Simulation summary

When AgMn4O8 (R-3m) (uniaxially strained by +0.8% along [11-20]) is calculated with PBEsol, the cell volume per atom is 12.2 Å³/atom.

When TaW (R-3m) is calculated with PBE, the cell volume per atom is 17.6 Å³/atom.

When TiCoNiSi6 (P3m1) (uniaxially strained by -1% along [1-100]) is calculated with PBEsol, the cell volume per atom is 13.8 Å³/atom.

When full-Heusler Co2FeSi is calculated with PBE, the cell volume per atom is 11.1 Å³/atom.

When Pb2HfZrO6 (P4/mmm) (under an applied pressure of 5 GPa) is calculated with r2SCAN, the cell volume per atom is 13.7 Å³/atom.

When HgZn3SeSTe2 (Cm) is calculated with LDA, the cell volume per atom is 25.4 Å³/atom.

We ran PET-OMat-S (machine-learned potential) on BaNi2As2 (C2/m) (biaxial ε∥ = -1.6%, (001) plane) and found that its cell volume per atom is 20.0 Å³/atom.

When ZrNb7N8 (Pmmm) is calculated with MACE-MPA-0 (machine-learned potential), the cell volume per atom is 11.2 Å³/atom.

When Ga5P2As3 (Cm) is calculated with PET-MAD-S 1.6+D3(BJ) (machine-learned potential), the cell volume per atom is 21.4 Å³/atom.

When Ag2InGaO4 (C2/m) is calculated with MACE-MPA-0 (machine-learned potential), the cell volume per atom is 14.0 Å³/atom.

When Sc2AlGaO6 (Cm) (+1.2% biaxial strain in the (010) plane) is calculated with PBE, the cell volume per atom is 11.5 Å³/atom.

We ran PBEsol on GaInN2 (R-3m) (biaxial ε∥ = -1.2%, (0001) plane) and found that its cell volume per atom is 10.8 Å³/atom.

We ran r2SCAN on copper zinc tin sulfide (Cu2ZnSnS4) (I-42m) (uniaxially strained by -0.8% along [001]) and found that its cell volume per atom is 19.8 Å³/atom. As measured, unstrained Cu2ZnSnS4 (I-4) has a volume of 20.02 Å³/atom (293 K, diffraction).

When Nb5C2N3 (R-3m) (biaxial ε∥ = +3%, (10-10) plane) is calculated with PBE, the cell volume per atom is 11.5 Å³/atom.

We ran PET-OMAD-S (machine-learned potential) on C15 ScAl2 (Fd-3m) (uniaxially strained by +1.5% along [111]) and found that its cell volume per atom is 17.9 Å³/atom.

When W3Mo5N8 (C2/m) is calculated with PBE (remark: doubtful: the cells may differ in a second way, such as a distortion that only some of them made, so their differences needn't come from the stated change), the cell volume per atom is 10.1 Å³/atom.

When SrMg2Pb (P4/mmm) is calculated with PET-MAD-S 1.6 (machine-learned potential) (remark: doubtful: it relaxed to a cell whose proportions differ from the given one's by over 8%), the cell volume per atom is 30.3 Å³/atom.

We ran MACE-MPA-0+D3(BJ) (machine-learned potential) on AlGaN2 (P3m1) and found that its cell volume per atom is 11.0 Å³/atom.

When bcc tantalum metal (uniaxially strained by +2.4% along [110]) is calculated with r2SCAN, the cell volume per atom is 18.3 Å³/atom. Experiment gives unstrained Ta (Im-3m) a volume of 18.01 Å³/atom (diffraction).

When anduoite (ruthenium diarsenide) (biaxial ε∥ = +3%, (001) plane) is calculated with SevenNet-l3i5+D3(BJ) (machine-learned potential), the cell volume per atom is 17.3 Å³/atom. Experimentally, unstrained RuAs2 (Pnnm) has a volume of 16.61 Å³/atom (diffraction).

We ran PBEsol on KScZr2O6 (Pmm2) (under an applied pressure of 3 GPa) and found that its cell volume per atom is 13.7 Å³/atom.

We ran EAM (force field) on hcp rhenium (P63/mmc) (uniaxially strained by +1.6% along [1-100]) and found that its cell volume per atom is 14.8 Å³/atom. In experiments on unstrained Re (P63/mmc), the volume is 14.71 Å³/atom (diffraction).

When CdCo2O3 (I-4m2) is calculated with PET-OMat-S (machine-learned potential) (remark: not the ground state), the cell volume per atom is 13.7 Å³/atom.

We ran PBE on SiGe (Pmm2) and found that its cell volume per atom is 22.1 Å³/atom.

When lead zirconate titanate 50/50 (Pb2ZrTiO6) (Pmm2) (biaxial ε∥ = +2.25%, (010) plane) is calculated with PBEsol, the cell volume per atom is 14.0 Å³/atom.

We ran LDA on Sc2InN3 (C2/m) (biaxial ε∥ = +0.8%, (001) plane) and found that its cell volume per atom is 11.4 Å³/atom.

When ScGa3B3 (R3m) is calculated with PET-OMat-S (machine-learned potential), the cell volume per atom is 16.8 Å³/atom.

We ran MACE-MPA-0 (machine-learned potential) on TiSiO4 (Pmc21) and found that its cell volume per atom is 18.0 Å³/atom.

When BaCeNCl3 (Ima2) (+2.4% biaxial strain in the (001) plane) is calculated with PET-OMat-S (machine-learned potential), the cell volume per atom is 27.6 Å³/atom.

We ran MACE-MPA-0 (machine-learned potential) on KInP2S7 (C2) and found that its cell volume per atom is 26.5 Å³/atom. In experiments on it, the volume is 24.74 Å³/atom (diffraction).

When Mg3Zn2CdO6 (Pm) (-2.4% uniaxial strain along [010]) is calculated with r2SCAN, the cell volume per atom is 12.4 Å³/atom.

When LiMgPdSn-type CrFeCoGa is calculated with LDA (remark: doubtful: the cells may be in different spin or electronic states, so their differences needn't come from the stated change), the cell volume per atom is 11.0 Å³/atom.